Computed values

[r2SCAN meta-GGA] rhombohedral Mg2CdZn5O8 (space group R3m), neutral Mg-on-Zn antisite (Mg(Zn)) (site 2 of 5), 48-atom cell, from the pure elements: ΔEf = -2.42 eV
[DFT (PBEsol)] tetragonal LaRhPdSbAs (space group P4/nmm): bulk modulus = 127 GPa
[r²SCAN+D4] RbGaSbH (space group P3m1), (11-20) surface, 4.4 Å film: computed band gap Eg = 1.48 eV
[rev-vdW-DF2] trigonal ZrMo3S7Te (space group P3m1), neutral S vacancy (V(S)) (site 6 of 7), 36-atom cell, from the pure elements: ΔEf = 3.50 eV
[r2SCAN meta-GGA] (100)-oriented tetragonal Na2Fe2OSe2 surface (space group I4/mmm), 10.0 Å film: N(E) within ~0.2 eV of EF = 0.213 states/eV per atom, DOS spin polarization near EF = -98.20 %, highest spin magnetic moment among all atomic sites = 3.534 μ_B
[MACE-MPA-0+D3(BJ) (machine-learned potential)] monoclinic ordered Zr0.6Ti0.4S2 (space group C2/m): bulk modulus = 45 GPa
[rVV10] monoclinic TiSnS3Se (space group Cm): atomic volume = 22.9 Å³ per atom
[DFT-LDA] trigonal Ga4Al2As3Sb3 (space group P3m1), neutral Ga-on-As antisite (Ga(As)) (site 3 of 3), 36-atom cell, from the pure elements (remark: doubtful: it includes the strain energy of another functional's geometry): ΔEf = 2.13 eV
[DFT (PBEsol)] (100)-oriented tetragonal YFeGe surface (space group I4/mmm), 8.0 Å film: E_surf = 1.75 J m⁻²
[HSE06 hybrid DFT] (010)-oriented monoclinic Hf2CoSn surface (space group P21/m), 7.2 Å film: work function Φ = 3.94 eV
[optB88-vdW] trigonal Sr2CN2F2 (space group P-3m1): computed direct band gap = 3.591 eV
[r2SCAN meta-GGA] tetragonal NbRhAu (space group I4mm): N(E) within ~0.4 eV of EF = 0.563 states/eV per atom
[r²SCAN+SOC] trigonal ScHfN (space group P3m1): computed band gap Eg = 0.00 eV
[r2SCAN meta-GGA] L12 Pt3Ag, Ga replacing Pt (Ga(Pt)), 8.33% Ga: a-axis length = 3.965 Å, ⟨dNN⟩ (dopant site, 12-fold coordination) = 2.786 Å, volumetric strain based on volume per atom = -0.286 %
[DFT (PBEsol)] tetragonal AgCd2TlS4 (space group I-42m), Te replacing S (Te(S)), 1 in 16: substitution energy E_sub = 0.56 eV
[DFT (PBEsol)] monoclinic La2Ti2SiO9 (space group C2/m), Cd replacing Ti (Cd(Ti)) (site 1 of 2), 1 in 4 (remark: doubtful: the moment doesn't fit the electron count, so bands are partly filled on this k-mesh): net μ_spin per cell = 1.528 μ_B, highest spin magnetic moment among all atomic sites = 0.202 μ_B
[PET-MAD-S 1.6 (machine-learned potential)] triclinic Cu2HgBr3I (space group P1), neutral Cu vacancy (V(Cu)) (site 1 of 2), 35-atom cell, from the pure elements: ΔEf = -0.18 eV
[r²SCAN+D3(BJ)] (110)-oriented half-Heusler TaIrGe surface, 12.6 Å film: work function Φ = 4.47 eV
[BEEF-vdW] Ti5GaSb2 (space group I4/mcm), neutral Sb vacancy, 32-atom cell: N(E) within ~0.4 eV of EF = 1.019 states/eV per atom
[DFT (PBEsol)] CdSnO3 (space group R3c): bulk modulus = 163 GPa [measured: CdSnO3 (phase not stated): bulk modulus = 185 GPa]
[HSE06 hybrid DFT] Cu2Al5 (space group R-3m), Ga substituting for Al (next to 12 Al), 1 in 35: substitution energy E_sub = 0.13 eV
[DFT (PBEsol)] rhombohedral NaLuPo2 (space group R-3m): low-frequency dielectric constant = 18.2
[r2SCAN meta-GGA] orthorhombic Fr8Pd4Sb3As (space group Imm2): mass per unit volume = 6.448 g/cm^3, average nearest-neighbour interatomic distance = 3.080 Å, a-axis length = 11.93 Å, b lattice parameter = 14.48 Å, c-axis length = 7.903 Å, average distance from As to its 2 nearest neighbors = 2.355 Å
[MACE-MPA-0 (machine-learned potential)] GaSe (space group Fm-3m): atomic volume = 21.8 Å³ per atom [measured: GaSe (P63/mmc): volume = 24.24 Å³/atom (diffraction)]
[HSE06 hybrid DFT] (10-10)-oriented hexagonal PdAg3 surface (space group P63/mmc), 9.8 Å film: computed band gap Eg = 0.00 eV
[r2SCAN meta-GGA] Ca2ScRh7P3 (space group I-4m2), neutral P vacancy (4-fold site), 26-atom cell, from the pure elements: ΔEf = 3.24 eV
[r²SCAN+rVV10+SOC] cubic HfFeCoGa (space group F-43m), Sn replacing Ga (Sn(Ga)), 1 in 8: N(E) within ~0.4 eV of EF = 0.538 states/eV per atom
[vdW-DF-cx] (001)-oriented orthorhombic HfCrP surface (space group Pnma), 7.5 Å film: work function Φ = 3.78 eV
[DFT-LDA] (100)-oriented tetragonal CsNaTe surface (space group P4/nmm), 7.9 Å film: E_vac − E_VBM = 4.00 eV
[r2SCAN meta-GGA] hexagonal V3S4 (space group P63/m), Cl replacing S (Cl(S)) (4-fold site), 1 in 16: a-axis length = 9.149 Å, c-axis length = 3.222 Å, ⟨dNN⟩ (dopant site, 4-fold coordination) = 2.496 Å, volumetric strain based on volume per atom = 0.598 %
[DFT (PBEsol)] triclinic SrCa3Rh (space group P-1), neutral Ca vacancy (V(Ca)) (10-fold site), 30-atom cell: N(E) within ~0.4 eV of EF = 0.695 states/eV per atom
[DD-RSH-CAM+SOC] Ge3Si2 (space group I-4m2), Sn substituting for Si (site 1 of 2), 1 in 20: computed widest band gap in the vicinity of the Fermi level = 0.778 eV, computed E_gap (HOMO-LUMO) = 0.778 eV [measured: Si0.4Ge0.6 (alloy, amorphous): optical gap = 1.53 eV (film, hydrogenated (about 10 at.% H), E04 gap (absorption 10^4 cm-1), photothermal deflection spectroscopy)]